formula & space group & system & functional & remark & result & experimental value \\
\hline
FeCr2S4 & Fd-3m & neutral Cr vacancy, 28-atom cell & HSEsol & - & total spin moment per cell 2.002 μ_B; maximum atom-resolved spin moment 3.557 μ_B & - \\
C3 Hf4 N1 & Pm-3m, no. 221 & neutral vacant hafnium site (next to 4 C and 2 N), periodic cell with 32 atoms & DFT-r2SCAN & - & mean outward relaxation of the nearest neighbours around the defect 0.108 angstrom; greatest distance moved by any host atom 0.129 angstrom & - \\
MgZnO2 & R-3m & (11-20) surface, 4.6 Å film & DFT (LDA) & doubtful: the gap is so narrow that the bands may be crossed or inverted & calculated smallest direct gap 0.106 eV & MgZnO2 (alloy, P63mc): band gap 4.5 eV (film) \\
metallic silver & R-3m, no. 166 & (0001) surface plane, 21.3 Å thick layer & PET-OMat-S (machine-learned potential) & - & surface energy 0.69 J/m2 & Ag (Fm-3m): mean surface energy 1.14 J/m² (crystal-vapor) \\
NbW2MoS8 & P-6m2 & - & DFT-r2SCAN & - & mean density of states in a window of roughly ±0.4 eV centred on EF 0.181 states/eV per atom & - \\
pyrite-type gold diantimonide & - & (0 0 1) surface plane, 13.3 Å thick layer & DFT-PBE & - & mean density of states in a window of roughly ±0.2 eV centred on EF 0.391 states/eV per atom & - \\
W2SeTe3 & Pm & - & PBE+D3(BJ) & - & mean density of states in a window of roughly ±0.4 eV centred on EF 0.289 states/eV per atom & - \\
Sr2ZrTiO6 & I4/m & (100) surface, 8.3 Å film & r2SCAN+D3(BJ)-ATM & - & calculated smallest direct gap 3.377 eV & - \\
Ge1 Si3 & P-4m2, no. 115 & substitutional gallium on the germanium site, substitution level 1/8 & PET-MAD-S 1.6 (machine-learned potential) & - & ΔE_sub 0.22 eV & - \\
Fe1 Ni1 Pd1 & Imm2, no. 44 & - & BLYP & - & mean density of states in a window of roughly ±0.2 eV centred on EF 0.691 states/eV per atom; ⟨vF⟩ 3.918 10⁵ m/s; spin polarisation in the vicinity of the Fermi level -60.12 %; maximum atom-resolved spin moment 2.913 μ_B & - \\
Ge2 Sb2 Se5 & P-3m1, no. 164 & - & PBE+rVV10L & - & mean atomic volume 25.2 Å³ per atom & - \\
trigermanium tetranitride & I-43d, no. 220 & substitutional carbon on the nitrogen site, dopant: C, 12.5% & DFT (LDA) & doubtful & calculated max. energy gap near EF 1.037 eV & - \\
Ge1 N4 Si2 & P2₁/m, no. 11 & (0 1 0) surface plane, 4.4 Å thick layer & CHGNet 0.3.0 (machine-learned potential) & - & surface energy 1.92 J/m2 & - \\
Ge1 O8 Si3 & Immm, no. 71 & substitutional gallium on the germanium site, substitution level 1/4 & DFT-PBEsol & - & lattice parameter a 5.474 angstrom; cell length b 5.987 angstrom; unit cell dimension c 6.063 angstrom; doped-site bond distance d_avg, averaged over the 6 nearest neighbours 1.917 angstrom; change in average atomic volume 0.525 % & - \\
ZrSi4GeN8 & I-4 & - & RPBE & - & effective mass of electrons 0.48 m_e & - \\
hcp elemental ruthenium & - & - & PET-MAD-S 1.6 (machine-learned potential) & - & mean atomic volume 13.5 Å³ per atom & volume 13.57 Å³/atom (diffraction) \\